First-principles data

We ran vdW-DF2 on pyrite-type RhSe2 (space group Pa-3) and found that its lattice parameter a is 6.330 Å. Experiment gives it a = 5.964 Å (C2). We ran DFT-LDA on cubic Laves phase Al2Sc and found that its lattice parameter a is 7.452 Å. Experiment gives it a = 7.58 Å (powder XRD). We ran vdW-DF3-opt2 on O7Re2 (space group P212121) and found that its lattice parameter a is 5.436 Å, its unit cell dimension b is 12.453 Å and its unit-cell parameter c is 15.219 Å. In the lab, O7Re2 (P212121) shows a = 5.448, b = 12.508, c = 15.196 Å (diffraction, on the paper's own axes). We ran RPBE on rutile CrO2 (space group P42/mnm) and found that its lattice parameter a is 4.486 Å and its unit-cell parameter c is 2.943 Å. Experimentally, CrO2 (P42/mnm) has a = 4.41, c = 2.91 Å (tetragonal). We ran DFT (PBEsol) on α-Si3Ta5 and found that its lattice parameter a is 6.504 Å and its unit-cell parameter c is 11.812 Å. As measured, Si3Ta5 (I4/mcm) has a = 9.88 Å (T1, tetragonal). When SrAuSi3 (space group I4mm) is calculated with B3LYP, the lattice parameter a is 4.471 Å and the unit-cell parameter c is 10.216 Å. As measured, it has a = 4.409, c = 9.947 Å. When CdI2-type I2Mg is calculated with revPBE (remark: it relaxed far from the starting structure), the lattice parameter a is 4.267 Å and the unit-cell parameter c is 9.494 Å. In experiments on it, a = 4.14 Å (CdI2 type). When CaB6 (space group Pm-3m) is calculated with PBE+D3, the lattice parameter a is 4.115 Å. As measured, it has a = 4.148 Å (CaB6 type, X-ray diffraction). We ran HSE06 hybrid DFT on Hg3AsS4Br (space group P63mc) and found that its lattice parameter a is 7.492 Å and its unit-cell parameter c is 10.126 Å. As measured, it has a = 7.43, c = 9.364 Å (hexagonal). When Al3Pt2 (space group P-3m1) is calculated with r2SCAN-L, the lattice parameter a is 4.214 Å and the unit-cell parameter c is 5.226 Å. In the lab, it shows a = 4.207, c = 5.173 Å (Ni2Al3 type, powder XRD with LaB6 standard). We ran B3LYP on CrB-type BNb and found that its lattice parameter a is 3.317 Å, its unit cell dimension b is 8.785 Å and its unit-cell parameter c is 3.176 Å. Experiment gives BNb (Cmcm) a = 3.296, b = 8.722, c = 3.165 Å (polycrystal, 295 K, powder X-ray diffraction, on the paper's own axes). When orthorhombic perovskite F3MnNa is calculated with vdW-DF3-opt2, the lattice parameter a is 5.754 Å, the unit cell dimension b is 7.972 Å and the unit-cell parameter c is 5.504 Å. Measurements on it find a = 5.747, b = 8.004, c = 5.548 Å (diffraction, on the paper's own axes).